Volume: theory against experiment

ErAgSe2 (P212121)
- experiment: 24.79 Å³/atom (diffraction)
- calculated, r²SCAN+rVV10: 23.85 Å³/atom
- calculated, DFT (r2SCAN): 24.33 Å³/atom

NbCl5 (C2/m)
- experiment: 26.79 Å³/atom (diffraction)
- experiment: 26.88 Å³/atom (diffraction)
- calculated, r²SCAN+rVV10: 25.97 Å³/atom

baddeleyite (ZrO2)
- experiment: 11.73 Å³/atom (298 K, diffraction)
- experiment: 11.88 Å³/atom (diffraction)
- experiment: 11.74 Å³/atom (diffraction)
- calculated, hybrid DFT (HSE06): 11.71 Å³/atom
- calculated, rVV10: 12.18 Å³/atom
- calculated, DFT (PBEsol): 11.63 Å³/atom
- calculated, PBE0: 11.71 Å³/atom
- calculated, DFT (PBE): 12.02 Å³/atom
- calculated, BEEF-vdW: 12.12 Å³/atom
- calculated, r²SCAN+U: 11.8 Å³/atom
- calculated, TM: 11.72 Å³/atom

Li2Si2O5 (Pbcn)
- experiment: 11.06 Å³/atom (diffraction)
- calculated, hybrid DFT (HSE06): 11.11 Å³/atom
- calculated, DFT (r2SCAN): 11.02 Å³/atom

KYbP2O7 (P21/c)
- experiment: 15.17 Å³/atom (298 K, diffraction)
- calculated, DFT (r2SCAN): 15.25 Å³/atom

ScNi4Sn (F-43m)
- experiment: 13.67 Å³/atom (diffraction)
- calculated, DFT (PBEsol): 13.15 Å³/atom
- calculated, DFT (PBE): 13.77 Å³/atom
- calculated, DFT (r2SCAN): 13.32 Å³/atom

orthorhombic CdP2
- experiment: 23.07 Å³/atom (diffraction)
- calculated, PET-OMat-S+D3(BJ) (machine-learned potential): 22.97 Å³/atom
- calculated, PET-OMat-S (machine-learned potential): 23.98 Å³/atom
- calculated, DFT (PBEsol): 22.85 Å³/atom
- calculated, hybrid DFT (HSE06): 23.46 Å³/atom
- calculated, DFT (LDA): 22.19 Å³/atom
- calculated, r²SCAN+rVV10: 23.09 Å³/atom
- calculated, DFT (PBE): 23.86 Å³/atom
- calculated, DFT (r2SCAN): 23.39 Å³/atom

Ni(UO2)2(AsO4)2·12H2O (P-1)
- experiment: 10.63 Å³/atom (diffraction)
- calculated, r²SCAN+U+rVV10: 10.15 Å³/atom

LiBi4Nb3O14 (C2/c)
- experiment: 13.56 Å³/atom (293 K, diffraction)
- calculated, MACE-MPA-0 (machine-learned potential): 14.2 Å³/atom
- calculated, DFT (r2SCAN): 13.66 Å³/atom
- calculated, hybrid DFT (HSE06): 13.61 Å³/atom
- calculated, r²SCAN+D3(BJ): 13.48 Å³/atom
- calculated, PET-MAD-S 1.6 (machine-learned potential): 13.63 Å³/atom
- calculated, r²SCAN+rVV10: 13.47 Å³/atom
- calculated, DFT (PBEsol): 13.43 Å³/atom

HoRh (Pm-3m)
- experiment: 19.44 Å³/atom (diffraction)
- experiment: 19.26 Å³/atom (diffraction)
- calculated, r²SCAN0: 19.25 Å³/atom
- calculated, optB88-vdW: 19.59 Å³/atom
- calculated, DFT (PBE): 19.81 Å³/atom
- calculated, AM05: 18.88 Å³/atom
- calculated, HSEsol: 18.74 Å³/atom
- calculated, PBE0: 19.36 Å³/atom
- calculated, hybrid DFT (HSE06): 19.35 Å³/atom
- calculated, DFT (r2SCAN): 19.33 Å³/atom

Na5FeO4 (Pbca)
- experiment: 13.95 Å³/atom (diffraction)
- calculated, r²SCAN+U: 13.73 Å³/atom

zircon ThGeO4
- experiment: 14.24 Å³/atom (diffraction)
- calculated, DFT (PBE): 14.68 Å³/atom
- calculated, DFT (PBEsol): 14.25 Å³/atom
- calculated, SevenNet-0 (machine-learned potential): 14.69 Å³/atom
- calculated, revTPSS: 14.47 Å³/atom
- calculated, DFT (r2SCAN): 14.39 Å³/atom
- calculated, DFT (LDA): 14.01 Å³/atom
- calculated, hybrid DFT (HSE06): 14.31 Å³/atom
- calculated, MACE-MPA-0 (machine-learned potential): 14.64 Å³/atom

α-Ti3SiC2
- experiment: 11.89 Å³/atom (diffraction)
- experiment: 11.96 Å³/atom (diffraction)
- calculated, hybrid DFT (HSE06): 11.81 Å³/atom
- calculated, PBEsol, at 300 K with vibrations, on the crystal relaxed again in that: 11.86 Å³/atom
- calculated, DFT (r2SCAN): 12.01 Å³/atom
- calculated, DFT (PBEsol): 11.74 Å³/atom
- calculated, PBE0: 11.78 Å³/atom
- calculated, DFT (LDA): 11.46 Å³/atom
- calculated, DFT (PBE): 12.08 Å³/atom
- calculated, SCAN+rVV10: 11.95 Å³/atom

C20H14F4N4O2 (P-1)
- experiment: 9.51 Å³/atom (291 K, diffraction)
- calculated, r²SCAN+rVV10: 9.16 Å³/atom

KBaPSe4 (Pnma)
- experiment: 30.97 Å³/atom (diffraction)
- calculated, r²SCAN+rVV10: 30.9 Å³/atom

Cu2CoGeS4 (I-42m)
- experiment: 18.35 Å³/atom (diffraction)
- calculated, HSEsol: 17.99 Å³/atom
- calculated, DFT (r2SCAN): 18.14 Å³/atom
- calculated, DFT (PBE): 18.4 Å³/atom